formula & space group & system & theory & remark & result & experiment \\
\hline
Ni7Al2Sn2 & P-6m2 & - & revTPSS & doubtful: it includes the strain energy of another functional's geometry & formation energy per atom -0.28 eV atom⁻¹ & - \\
Ta3NbC4 & R-3m & -1.5% biaxial strain in the (0001) plane & DFT (LDA) & - & density of states N(E) averaged over approximately E$_{F}$ ± 0.2 eV 0.325 states/eV per atom; direction-averaged in-plane stress σ$_{ip}$ (positive for tension) -10.18 GPa & - \\
Hf$_{2}$O$_{8}$SiZr & Pmm2 & - & SevenNet-l3i5 (machine-learned potential) & - & atomic volume 10.8 Å³/atom & - \\
ordered InGa$_{0.5}$Al$_{0.5}$Se$_{3}$ & - & isolated sheet, isotropic in-plane strain of +3% & revPBE+D3(BJ) & - & conduction band minimum below the vacuum level 4.46 eV & - \\
MnP2O7 & P21 & - & PBE+U & - & formation energy per atom -2.39 eV atom⁻¹ & - \\
IInTe & P2$_{1}$/c & - & GLLB-SC & - & calculated band gap 1.88 eV & - \\
Ge2HfSnO6 & P4/mmm & - & r2SCAN+rVV10 & doubtful & hole eff. mass (directional harmonic avg.) 1.613 m_0 & - \\
AsAuCa & P6$_{3}$/mmc & (10$\bar{1}$0) biaxial strain, ε = -1% & PET-OMat-S (machine-learned potential) & - & minimum optical phonon frequency ω$_{min}$ at the Γ point (imaginary modes negative) -30.58 cm⁻¹ & - \\
As$_{3}$GaIn$_{5}$Sb$_{3}$ & Cm & - & PET-MAD-S 1.6 (machine-learned potential) & - & atomic volume 30.5 Å³/atom & - \\
KLiOS & P3m1 & - & hybrid DFT (HSE06) & - & calculated band gap 1.89 eV & - \\
ordered In$_{0.75}$Ga$_{0.25}$Se & P3m1 & - & PBE+D3(BJ) & - & minimum optical phonon frequency ω$_{min}$ at the Γ point (imaginary modes negative) 19.98 cm⁻¹ & - \\
ZnS & P63mc & +1.6% biaxial strain in the (0001) plane & Stillinger-Weber (force field) & - & strain energy 3.028 meV atom⁻¹; direction-averaged in-plane stress σ$_{ip}$ (positive for tension) 1.505 GPa & - \\
BiO$_{6}$Sc$_{2}$Ti & R32 & P = 2 GPa & DFT (r2SCAN) & doubtful & density of states N(E) averaged over approximately E$_{F}$ ± 0.2 eV 0.152 states/eV per atom; degree of spin polarisation around E$_{F}$ 94.80 % & - \\
MoSi$_{4}$V & C2/m & - & SCAN & - & density of states N(E) averaged over approximately E$_{F}$ ± 0.2 eV 0.343 states/eV per atom & - \\
HgZn2SeTe2 & P3m1 & - & PET-OMAD-S (machine-learned potential) & - & minimum optical phonon frequency ω$_{min}$ at the Γ point (imaginary modes negative) 25.27 cm⁻¹ & - \\
BrKO$_{3}$ & R3m & [0001], [11$\bar{2}$0] shear strain component = +3% & GW (G₀W₀@PBE) & doubtful: the step to a band edge, which was taken from another method's bands, may not hold here & calculated direct band gap 6.093 eV & - \\
Al$_{2}$Co & P$\bar{3}$m1 & - & EAM (force field) & doubtful: it relaxed to a cell whose proportions differ from the given one's by over 8% & atomic volume 14.6 Å³/atom & - \\
Hf$_{3}$N$_{2}$ & R3m & (10$\bar{1}$0) biaxial strain, ε = +0.8% & DFT-PBE & - & density of states N(E) averaged over approximately E$_{F}$ ± 0.2 eV 0.572 states/eV per atom; strain energy 1.958 meV atom⁻¹; direction-averaged in-plane stress σ$_{ip}$ (positive for tension) 3.033 GPa & - \\
In2SeS & Pmn21 & - & DFT-PBEsol & - & atomic volume 24.3 Å³/atom & - \\
ordered SnS$_{1.5}$Se$_{0.5}$ & P3m1 & (0001) biaxial strain, ε = -0.5% & DFT (LDA) & - & calculated direct band gap 0.874 eV & - \\
AgAuY2O4 & P-6m2 & - & DFT-PBEsol & - & G$_{H}$ 29.63 GPa; aggregate Young's modulus Y (VRH) 82.20 GPa; elastic stiffness constant C$_{11}$ 176.9 GPa; elastic stiffness constant C$_{12}$ 65.73 GPa; elastic stiffness constant C$_{13}$ 91.54 GPa & - \\
AlN & P63/mmc & - & DFT-PBE & - & electron effective mass 0.44 m_0 & - \\
Fe3Co2Ni & P4/mmm & - & DFT-PBE & - & max. atomic spin moment m$_{s}$ 2.711 Bohr magnetons & - \\
post-perovskite F$_{3}$MgNa & - & unrelaxed symmetry: Cmcm & PBEsol+D3 & - & ΔE relative to Pnma 25.61 meV atom⁻¹ & - \\
Ge$_{4}$NiPt$_{3}$Ti$_{4}$ & R3m & - & DFT-PBEsol & - & formation energy per atom -0.84 eV atom⁻¹ & - \\
rutile SnO2 & P42/mnm & - & DFT (r2SCAN) & without LO-TO splitting & highest phonon wavenumber at q = 0 (without LO–TO splitting) 765 cm⁻¹ & highest zone-centre phonon 782 cm⁻¹ (rutile, single crystal, B2g) \\
CdO$_{6}$Zn$_{5}$ & P3m1 & (0001) biaxial strain, ε = +1% & MACE-MPA-0 (machine-learned potential) & - & atomic volume 13.2 Å³/atom & - \\
Hf$_{2}$S$_{6}$Ti & C2/m & - & PBE+D3(BJ) & doubtful & electron effective mass 0.62 m_0 & - \\
AgO$_{3}$TeTl & Iba2 & [100], [010] shear strain component = +2.25% & DFT-PBE & - & calculated direct band gap 2.051 eV & - \\
B3 MgO & - & - & rigid-ion Morse (force field) & - & atomic volume 12.1 Å³/atom & MgO (Fm-3m): volume 9.34 Å³/atom (296 K, diffraction) \\
Cd4SSe2Te & P3m1 & +1% biaxial strain in the (0001) plane & hybrid DFT (HSE06) & - & calculated band gap 0.68 eV & - \\
Hf$_{2}$S$_{8}$SnTi & Cm & (100) biaxial strain, ε = -1.5% & PBE+D3(BJ) & - & largest Ti–ligand distance in the first coordination shell 2.509 Å; out-of-plane strain normal to (100) 0.776 % & - \\